GdAsTe (Pnma): calculated and measured properties

Volume. Calculations give 25.97 Å³/atom with r²SCAN and 25.56 Å³/atom with r2SCAN+rVV10. Measurements give 25.32 Å³/atom (153 K, diffraction).